DFT results

Compound, Space group, Case, expt., Method, Remark, Result
Mo1 Pt1 Ti4, P4/mmm, -, -, DFT (LDA), -, N(E) within ~0.4 eV of EF 1.266 states/eV per atom
As2 Bi3 La6 Sb1, C2/m, -, -, DFT-r2SCAN, -, N(E) within ~0.4 eV of EF 0.139 states/eV per atom
Fe1 Sc1, Pm-3m, -, -, DFT-PBEsol, -, N(E) within ~0.4 eV of EF 1.426 states/eV per atom; spin polarization near the Fermi level -62.77 %; largest local magnetic moment (spin contribution) 0.969 μ_B
Bi2 S3 Sb1 Sc6, C2/m, uniaxial strain ∥ [010]: +1.6%, -, DFT-HSE06, -, N(E) within ~0.4 eV of EF 0.382 states/eV per atom; E_strain 1.836 meV atom⁻¹; longitudinal stress in uniaxial tension (+) or compression (−) 1.705 GPa
La3 Lu1 Na4 O4, I4mm, -, -, DFT-PBEsol, -, N(E) within ~0.4 eV of EF 0.440 states/eV per atom; Hill-averaged shear modulus GH 15.10 GPa; polycrystalline Young's modulus (Hill) 36.21 GPa; single-crystal elastic constant C11 75.58 GPa; single-crystal elastic constant C12 4.22 GPa; single-crystal elastic constant C13 11.73 GPa
Br3 I1 O1 Tl1 W1, Cm, -, -, optB86b-vdW, -, N(E) within ~0.4 eV of EF 0.581 states/eV per atom
Al1 Ga1 La2, C2, -, -, HSE03, -, N(E) within ~0.4 eV of EF 0.889 states/eV per atom
Ag2 Au1 Ca3 Pt3 Sr3, C2, "biaxial ε∥ = +1.2%, (100) plane", -, rVV10, -, N(E) within ~0.4 eV of EF 0.414 states/eV per atom
Pb1 Pt1 Se1, Pca2_1, at the lattice parameters of PtSnSe, -, DFT-PBEsol, -, N(E) within ~0.4 eV of EF 0.174 states/eV per atom
Nb6C2ON3, Cm, +2.4% biaxial strain in the (001) plane, -, DFT-HSE06, -, N(E) within ~0.4 eV of EF 0.119 states/eV per atom; E_strain 23.02 meV atom⁻¹; average of the two in-plane principal stresses (tension taken as positive) 13.06 GPa
Ce4 Ge3 Mn4 Si1, I4mm, at p = 10 GPa, -, DFT-r2SCAN, doubtful: two programs disagree under PBEsol, N(E) within ~0.4 eV of EF 1.507 states/eV per atom
Ga4 Mn1, Im-3m, -, "ordered moment 0.8 μB (for Mn, at 1.5 K, by neutron powder diffraction, on a polycrystal)", r²SCAN+SOC, -, N(E) within ~0.4 eV of EF 0.245 states/eV per atom; largest local magnetic moment (spin contribution) 1.989 μ_B; max. abs. orbital moment on a single atom 0.002 μ_B
Cu1 In1 Nb4, I422, -, -, DFT-PBEsol, -, N(E) within ~0.4 eV of EF 0.911 states/eV per atom
Ge1 Ti1 Zr1, P4/nmm, -, -, rev-vdW-DF2, -, N(E) within ~0.4 eV of EF 0.843 states/eV per atom
Nb3Mo2Rh, P4/mmm, -, -, r²SCAN+SOC, -, N(E) within ~0.4 eV of EF 0.662 states/eV per atom
F2 K1 N4 Rb3, Cm, -, -, DFT-r2SCAN, -, N(E) within ~0.4 eV of EF 0.401 states/eV per atom; highest zone-center phonon frequency of the computed cell 1942 1/cm; mixing enthalpy with respect to C2/m K2N2F and C2/m Rb2N2F 3.26 meV atom⁻¹
Al1 Co3 Cu1 W1, I4/mmm, -, -, HSE12s, doubtful: the cell isn't fully relaxed, N(E) within ~0.4 eV of EF 0.309 states/eV per atom; spin polarization near the Fermi level -1.66 %; largest local magnetic moment (spin contribution) 1.988 μ_B
Ag1 Au1 Sc1, I4mm, -, -, HSEsol, -, N(E) within ~0.4 eV of EF 0.280 states/eV per atom
Nb1 S8 W3, C2/m, -, -, r²SCAN+D3(BJ), -, N(E) within ~0.4 eV of EF 0.382 states/eV per atom; highest zone-center phonon frequency of the computed cell 402.0 1/cm
Fe2 Ni1 Pd1, C2/m, -, -, DFT-PBEsol, -, N(E) within ~0.4 eV of EF 0.744 states/eV per atom; spin polarization near the Fermi level -45.93 %; largest local magnetic moment (spin contribution) 2.754 μ_B
TaNb5N6, P-6, -, -, DFT (LDA), -, N(E) within ~0.4 eV of EF 0.166 states/eV per atom; mixing enthalpy with respect to P-62m TaN and P-62m NbN -5.630 meV atom⁻¹
Ag1 Mn4 Nb6 Pd1, I4/mmm, -, -, WC, -, N(E) within ~0.4 eV of EF 0.750 states/eV per atom
Au2 Mo3 Ta1, Amm2, -, -, rSCAN, -, N(E) within ~0.4 eV of EF 0.664 states/eV per atom
TiS, P-6m2, -, -, DFT-PBEsol, -, N(E) within ~0.4 eV of EF 0.316 states/eV per atom